Computed values

La-Ir compound La4Ir3 in I-43d by a learned potential, Reuss's bound at 300 K, on a structure that the potential relaxed and DFT didn't → Reuss bulk modulus at 300 K by a learned potential 79 GPa
NaPb2SbTe4 in P2/m by r2SCAN+rVV10 → energy of formation -0.48 eV/atom
ScRh3H2 (scandium rhodium hydride) in R3m by r2SCAN → density 8.98 g/cm³, cohesive energy 4.66 eV/atom, states at Fermi level 0.505 per eV per atom
LaRu2P2 (lanthanum ruthenium phosphide) in I4/mmm by isotropic Eliashberg theory in PBEsol → superconducting temperature by isotropic Eliashberg theory 2.9 K; vs measured: superconducting temperature 4.1 K (by magnetisation measurements, on single crystals)
ZnBe4S5 (zinc beryllium sulfide) in Cmc2_1, temperature: 300, bands: hse06, carriers: holes, doping: 19 by derived from HSE06 and from r2SCAN's bands fitted to HSE06's (with spin-orbit coupling) → calculated band gap with spin-orbit coupling 4.72 eV
ZnBeP2Se6 in R3 by r2SCAN+rVV10 → calculated least direct gap 2.06 eV
matlockite-type bismuth oxybromide by r2SCAN → mean electron mass 0.36 m_e
MgSc3O4 in Pm-3m by r2SCAN → net moment 0.00 μB/atom
BeCN2 in Cm by HSE06 → calculated least direct gap 4.19 eV, density 1.87 g/cm³
CsPt4Ge4 (cesium platinum germanide) in I4/m by r2SCAN → energy of formation -0.47 eV/atom
Tl2CdAs2Te5 in R3m by HSE06 with spin-orbit coupling → valley splitting of the valence edge in HSE06 99 meV, excess of the least direct gap over the band gap with spin-orbit coupling in HSE06 0.15 eV
Mo-Pt compound MoPt2 in Immm by r2SCAN → width of the hyperbolic range of photon energy 0.02 eV, chroma C* 3, lightness L* 83, redness a* 1, yellowness b* -3, least plasma energy over polarisations 4.39 eV